Simulation summary

crystal, space group, system, functional, remark, result, observed
triclinic Nb3SrBr9, P-1, -, r2SCAN, -, G 5 GPa; modulus of elasticity in tension 13 GPa, -
triclinic SnAl2In6ZnN10, P1, "neutral vacancy on the N sublattice, N-rich limit", r2SCAN, -, formation energy 0.3 eV, -
trigonal Pb2O3 (lead sesquioxide), P-31m, -, HSE06 with spin-orbit coupling, -, calculated band gap 2.7 eV, -
ThTe3, P21/m, -, r2SCAN+rVV10, -, E_f -1.1 eV/atom, -
triclinic Ta11O2, P1, (-311) surface plane, r2SCAN, -, specific surface energy 2.3 J/m2, -
Mg26O25, Pmmm, -, r2SCAN, -, E_f -2.8 eV/atom, -
ilmenite nickel(II) titanate, -, -, HSE06, -, magnetization M 0.0 Bohr magnetons per atom, "saturation moment per atom 0.446 μB (in a saturating field, 1.5 K, pulsed-field magnetisation)"
cubic Ni2B (dinickel boride), Pa-3, -, r2SCAN, -, G 58 GPa; modulus of elasticity in tension 160 GPa, -
monoclinic LuBaO2H, C2, -, "a learned potential, harmonic, on a structure that the potential relaxed and DFT didn't", -, "MLIP-predicted lowest ω_opt(Γ) (< 0 if imaginary) -48 cm-1; ML-potential frequency of the top Gamma-point phonon excluding the LO shift 1523 cm-1; lowest vibrational wavenumber among modes that double the unit cell (machine-learned force field, negative when imaginary) -29 cm-1; MLIP minimum phonon frequency ω_min (negative if imaginary, otherwise 0) -48 cm-1; highest phonon wavenumber calculated with a machine-learning force field 1543 cm-1", -
tetragonal Zn4CdS5, I-4, -, r2SCAN+rVV10, -, calculated band gap 2.4 eV, "Zn4CdS5 (alloy, F-43m): band gap 3.25 eV (film, 190 nm, optical absorption)"
trigonal LiSbTe2, P-3m1, -, r2SCAN+rVV10, -, E_f -0.5 eV/atom, -
tetragonal SrNaTeF, P4/nmm, -, HSE06, -, calculated band gap 3.2 eV, -
ScAlW3O12, P213, -, HSE06, -, calculated band gap 5.9 eV, -
Ag2In8As7Te3, Cm, -, r2SCAN, -, bulk modulus K 51 GPa, -
BaIrTe3, Pnma, -, r2SCAN, -, G 14 GPa; modulus of elasticity in tension 38 GPa, -
monoclinic SnZn3PN5, P21, -, r2SCAN+rVV10, -, theoretical density 6.03 g/cm³; signed distance to the hull of all other phases (positive above) 1 meV per atom; cohesive energy (E_coh) 4.02 eV/atom, -
monoclinic Zn8Cu16LaGe7S31Br, Cm, -, B3LYP, -, E_f -0.7 eV/atom, -
orthorhombic Be2ZnMgTe4, C2221, -, a search for surface states (r2SCAN+rVV10), may differ on a face or cut of like energy, calculated extension of empty surface states into the gap from the conduction band edge 0.01 eV; calculated extension of filled surface states into the gap from the valence band edge 0.00 eV; calculated combined extension of occupied and unoccupied surface states into the gap 0.01 eV, -
cubic ZnNi2Mn, Fm-3m, -, r2SCAN, -, largest atomic magnetic moment 3.63 μ_B; μ_0M_s 1.22 T; abs((N_↑ − N_↓)/(N_↑ + N_↓)) at EF 26 %; E(lowest non-FM order) − E(FM) 81 meV per magnetic atom, -
triclinic In2Be15Mg7Te24, P1, -, r2SCAN, -, theoretical density 4.66 g/cm³; signed distance to the hull of all other phases (positive above) 89 meV per atom; cohesive energy (E_coh) 3.22 eV/atom, -
tetragonal Li2NaSF, I4/mcm, -, r2SCAN+rVV10, -, G 32 GPa; modulus of elasticity in tension 78 GPa, -
monoclinic CdMgSrP2, C2/m, -, PBEsol, -, G 40 GPa; modulus of elasticity in tension 99 GPa, -
rhombohedral Mn2O3 (manganese sesquioxide), R-3, -, r2SCAN, -, E_f -2.0 eV/atom, "Mn2O3 (cubic, Ia-3): formation enthalpy -971.1 kJ/mol (293 K)"
monoclinic YNbO4 (yttrium niobate), P2/c, Cl at an interstitial site, "r2SCAN, against HSE06's band edges", -, "donor depth below Ec 2.73 eV; acceptor transition level relative to the valence band maximum 2.24 eV; ionization energy of the deepest defect level, measured from the nearer band edge 2.24 eV", -
cubic Nb3Sb4Te3, Im-3m, H at an interstitial site, r2SCAN+rVV10, -, binding energy Eb of one inserted H atom -0.21 eV; excess volume of the cell with one added H atom over the pristine cell 3.9 Å³; ΔM_tot of the cell on adding one H atom 0.00 μ_B, -
KInO2, Pbca, -, HSE06, -, calculated minimum direct band gap 3.26 eV; calculated Eg^SOC 3.26 eV, -
tetragonal Mo2PbSrO8, I-4, -, r2SCAN+rVV10, -, magnetization M 0.0 Bohr magnetons per atom, -
monoclinic PdNiO3, P21/c, -, r2SCAN, -, theoretical density 7.21 g/cm³; signed distance to the hull of all other phases (positive above) 28 meV per atom; cohesive energy (E_coh) 4.23 eV/atom, -
LiAcMgN2, P2/m, -, DD-r2SCANH with spin-orbit coupling, -, DD-r²SCANH Eg(min. direct) − Eg(fundamental) 0.07 eV, -
tetragonal Al2Be2CaN4, P4/m, -, TASK, -, calculated TASK band gap indirectness (E_dir − Eg) 0.24 eV, -
hexagonal WTa6N7, P-6, -, r2SCAN, -, G 255 GPa; modulus of elasticity in tension 622 GPa, -
tetragonal Th7Ni2O12, I4/mmm, -, r2SCAN, -, bulk modulus K 174 GPa, -